DFT results

r2SCAN predicts that trichromium silicide (space group Pm-3n) has a density of 6.800 g cm⁻³, a mean nearest-neighbour (NN) spacing of 2.306 Å, an a-axis length of 4.480 Å and an avg. distance from Cr to its 14 NNs of 2.603 Å. Measurements on Cr3Si (Pm-3n) find a density of 6.45 g/cm³ (cubic, theoretical density) and a = 4.56 Å (cubic).
PET-OMat-S (machine-learned potential) predicts that SnGe2Te3 (space group Cm) has a lowest zone-center optical phonon frequency (negative if imaginary) of 61.27 cm^-1.
optB88-vdW gives Ca3RhC4 (space group C2/m) a density of states within about 0.2 eV of the Fermi energy of 0.217 states/eV per atom.
HSE06+D3(BJ) gives InAlS<sub>3</sub> (space group C2/m) a calculated VBM–CBM gap of 2.5 eV.
HSE06+BSE predicts that 4H-silicon carbide (+2.4% uniaxial strain along [11-20]) has a real part of the complex refractive index at 589 nm with excitonic effects of 2.716. In experiments on unstrained SiC (4H, P63mc), the refractive index is 2.6 (300 K, approximate, below the gap and above infrared absorption bands).
r2SCAN gives Sr<sub>2</sub>Mg<sub>3</sub>O<sub>5</sub> (space group Immm) (-0.8% uniaxial strain along [001]) a lowest zone-center optical phonon frequency (negative if imaginary) of -92.77 cm^-1, a mean electronic dielectric constant ε<sub>∞</sub> of 3.429 and a directionally averaged long-wavelength refractive index of 1.852.
rev-vdW-DF2 gives HgPb<sub>2</sub>Br<sub>4</sub> (space group C2/m) a bulk modulus K of 9 GPa.
EV93 gives Ca<sub>2</sub>AlGaNb<sub>2</sub>O<sub>10</sub> (space group C2) a mean electronic dielectric constant ε<sub>∞</sub> of 4.232 and a directionally averaged long-wavelength refractive index of 2.057.
PBEsol predicts that K<sub>2</sub>TaNbO<sub>6</sub> (space group Imm2) (+2% biaxial strain in the (010) plane, other dimensions held) has a calculated VBM–CBM gap of 2.2 eV. Experiment gives unstrained KTa0.5Nb0.5O3 (alloy) a band gap of 3.6 eV.
BLYP gives BaSrAgBi (space group F-43m) a cell volume per atom of 37 A^3/atom.
rVV10 gives AuSeH (space group P-1) (remark: doubtful: it relaxed to a cell whose proportions differ from the given one's by over 8%) a formation enthalpy of 0.0 eV atom⁻¹.
HSE06 gives Pb4S2SeTe (space group Cm) a calculated smallest direct gap of 1.532 eV.
r2SCAN gives GaAl7N4As4 (space group R3m) a density of 3.968 g cm⁻³, a mean nearest-neighbour (NN) spacing of 2.083 Å, an a-axis length of 3.536 Å, a unit-cell parameter c of 71.22 Å and an avg. NN distance at the As site (4 neighbors) of 2.343 Å.
PBEsol gives V<sub>4</sub>CrMn (space group P4/mmm) a calculated VBM–CBM gap of 0.0 eV.
rVV10 gives Cd2MnI6 (space group P-31m) (on the lattice of Ca2MnI6) a lowest zone-center optical phonon frequency (negative if imaginary) of 31.52 cm^-1.
PET-OMat-S (machine-learned potential) gives SrAl<sub>2</sub>C<sub>2</sub> (space group P-3m1) (+1% biaxial strain in the (0001) plane, other dimensions held) an E<sub>strained</sub> − E<sub>unstrained</sub> of 2.528 meV per atom and an average in-plane stress (tensile positive) of 2.712 GPa.
TM gives Ca<sub>2</sub>CdH<sub>6</sub> (space group Fm-3m) a cell volume per atom of 11 A^3/atom.
vdW-DF2 predicts that MnPd<sub>5</sub> (space group P-62m) (remark: not the ground state) has a net magnetic moment μ of 0.9 Bohr magnetons per atom.
PBEsol+SOC predicts that CaPtAs (space group P-6m2) (remark: doubtful) has a mean Fermi velocity ⟨v<sub>F</sub>⟩ of 6.313 10⁵ m/s.
HISS predicts that T′-lanthanum cuprate has a cell volume per atom of 14 A^3/atom. When La2CuO4 (Cmce) is measured, the volume is 13.63 Å³/atom (diffraction).
PBEsol gives KLaO2 (space group R-3m) (at 2.5 GPa) (remark: without LO-TO splitting) a highest phonon wavenumber at q = 0 (without LO–TO splitting) of 425 cm^-1.
HSE06 predicts that PdGaSn (space group F-43m) has a lowest zone-center optical phonon frequency (negative if imaginary) of 128.3 cm^-1.
PET-OMat-S (machine-learned potential) predicts that Ta<sub>2</sub>W<sub>2</sub>Se<sub>6</sub>TeS (space group Cm) (remark: doubtful: it includes the strain energy of another functional's geometry) has a formation enthalpy of -0.6 eV atom⁻¹.
LDA predicts that Hf<sub>2</sub>Sn (space group I4/mcm) (remark: without LO-TO splitting) has a highest phonon wavenumber at q = 0 (without LO–TO splitting) of 270 cm^-1.